DFT results

Cs₂VP₂ (space group Ibam, No. 72) was studied in DFT-PBE, where its volume equals 35 Å^3/atom.

Within DFT-PBE, cubic CsPbBr3 (space group Pm-3m) (-0.8% uniaxial strain along [111]) is found to have a me* of 0.23 m_e.

Within DFT-PBEsol, AgBiPCl (space group Pmn2₁, No. 31) is found to have a ΔEf of -0.2 eV per atom.

Within DFT-PBEsol, ordered Si₀.₅Sn₀.₅ (space group P6₃mc, No. 186) is found to have a bulk modulus B of 62 GPa.

Within PET-OMat-S (machine-learned potential), TaN (space group I4₁md, No. 109) is found to have a volume of 11 Å^3/atom. In the lab, TaN (P6/mmm) shows a volume of 11.28 Å³/atom (diffraction).

Within r2SCAN+rVV10, TiSTe (space group P3̄m1, No. 164) is found to have a near-Fermi-level density of states (DOS, window half-width ≈ 0.2 eV) of 0.371 states/eV per atom.

ordered In₀.₅Sc₀.₅N (space group P3m1, No. 156) was studied in PET-OMat-S (machine-learned potential), where its volume equals 15 Å^3/atom.

Pb9TiO11 (space group P4) (-2.25% biaxial strain in the (001) plane, other dimensions held) was studied in DFT (LDA), where its calculated smallest direct gap equals 1.753 eV.

Within PBE+D3(BJ), ordered W₀.₅Mo₀.₅S₂ (space group P6̄m2, No. 187) (pressure: 3 GPa) is found to have a lattice constant a of 3.126 Å, a lattice constant c of 11.73 Å, a theoretical density of 6.823 g/cm3, a mean nearest-neighbor separation of 2.394 Å, a shortest bond length from S to its first coordination sphere of 2.389 Å and a distance from S to its farthest first-shell neighbor of 2.398 Å.

Within DFT-PBE, Cu2SeSO8 (space group Amm2) (-2% biaxial strain in the (001) plane) is found to have a calculated energy gap of 0.4 eV.

ordered Cd₀.₅Zn₀.₅Te (space group P3m1, No. 156) (+1.6% (0001) biaxial strain) was studied in DFT-PBEsol, where its calculated smallest direct gap equals 0.790 eV.

SnSiO4 (space group Pc) (+3% biaxial strain in the (001) plane) was studied in HSE06@PBE, where its calculated energy gap equals 5.0 eV.

A sheet of BaGeO2 was studied in DFT-r2SCAN, where its calculated energy gap equals 2.5 eV.

Au₃AgIn (space group P3m1, No. 156) (+2% (0001) biaxial strain) was studied in PET-OMat-S (machine-learned potential), where its volume equals 21 Å^3/atom.

Within GFN1-xTB (tight binding), ordered Sn₀.₂₅Si₀.₂₅Ge₀.₅ (space group Cm, No. 8) (Cm site ordering, fraction of unlike pairs = 44%) is found to have a volume of 25 Å^3/atom.

Within DFT-HSE06, CdO (space group P4/nmm) is found to have a calculated energy gap of 0.0 eV. Experimentally, CdO (Fm-3m) has an optical gap of 2.1 eV (mostly optical data, may exceed electronic gap).

Within MACE-MPA-0 (machine-learned potential), NbWMo₆ (space group Pmmm, No. 47) (uniaxially strained by +1.2% along [100]) is found to have an E_strain of 3.095 meV/atom and a tension-positive uniaxial stress of 5.141 GPa.

Within MACE-MPA-0 (machine-learned potential), Ga₂AlN₃ (space group Cm, No. 8) (-0.75% (001) biaxial strain) is found to have an E_strain of 1.299 meV/atom and a mean biaxial stress (tension positive) of -2.466 GPa.

In₃AlGa₂P₆ (space group P31m, No. 157) was studied in PET-OMAD-S (machine-learned potential), where its single-crystal elastic constant C44 equals 29.35 GPa, its ν (Hill average) equals 0.290, its Vickers hardness (empirical model) equals 5.206 GPa, its speed of sound (longitudinal, polycrystalline) equals 5.248 km s⁻¹, its isotropic aggregate VS equals 2.854 km s⁻¹ and its θD^el equals 334.4 K.

Within AM05, kagome FeGe is found to have a near-Fermi-level density of states (DOS, window half-width ≈ 0.2 eV) of 0.799 states/eV per atom, a spin polarization near the Fermi level of -58.79 % and a maximum local spin moment of 1.332 Bohr magnetons. Measurements on it find an ordered moment of 1.6 μB (single crystal, for Fe, 4.2 K, single-crystal neutron diffraction).

Within SevenNet-l3i5 (machine-learned potential), Y₂Sc₂GaN₅ (space group R3m, No. 160) is found to have a volume of 12 Å^3/atom.

Within AM05, Cs₂SrV₄O₁₂ (space group P4/mmm, No. 123) (+3% strain along [001], no Poisson relaxation) is found to have a hole effective mass mh* harmonically averaged over directions of 3.111 m_e.

Within PBE+U, MgCu₃Ni₄O₈ (space group R3̄m, No. 166) is found to have a maximum local spin moment of 1.790 Bohr magnetons.

Ba₂TiPbO₆ (space group Fm3̄m, No. 225) was studied in DFT-HSE06, where its calculated energy gap equals 2.5 eV.

Within DFT-HSE06, Rb₂RuF₆ (space group P3̄m1, No. 164) is found to have a maximum local spin moment of 1.238 Bohr magnetons.

8H-SiC (uniaxially strained by -1.5% along [112̄0]) was studied in DFT-HSE06, where its calculated smallest direct gap equals 3.786 eV. In experiments on unstrained SiC (cubic, F-43m), the smallest direct gap is 6.0 eV (300 K).

Within HSE06+D3(BJ)-ATM, ordered Sn₀.₂Si₀.₈C (space group R3m, No. 160) is found to have a calculated smallest direct gap of 2.955 eV.

Within DFT-PBE, SrTaP₂I (space group Ima2, No. 46) (remark: doubtful: it includes the strain energy of another functional's geometry) is found to have a ΔEf of -0.7 eV per atom.

WMn (space group R3̄m, No. 166) was studied in DFT-PBEsol (remark: not the ground state), where its theoretical density equals 14.56 g/cm3, its mean nearest-neighbor separation equals 2.606 Å, its lattice constant a equals 2.761 Å, its lattice constant c equals 12.37 Å and its minimum pair distance r_min around W sites equals 2.606 Å.

SrCa₂MgGe₂ (space group Pmn2₁, No. 31) was studied in PBE0 (remark: doubtful: the step to a band edge, which was taken from another method's bands, may not hold here), where its calculated energy gap equals 1.0 eV.

ordered Mg₀.₂Cd₀.₈O (space group P6₃mc, No. 186) (shear strain of +1.2% between the [112̄0] and [0001] directions) was studied in DFT-PBEsol, where its mean nearest-neighbor separation equals 2.124 Å, its shortest bond length from O to its first coordination sphere equals 1.957 Å and its distance from O to its farthest first-shell neighbor equals 2.207 Å.

Within PBE+D3(BJ), ordered W₀.₂₅Mo₀.₇₅S₂ (space group Pmm2, No. 25) (+0.8% (001) biaxial strain) (remark: doubtful) is found to have a me* of 0.69 m_e.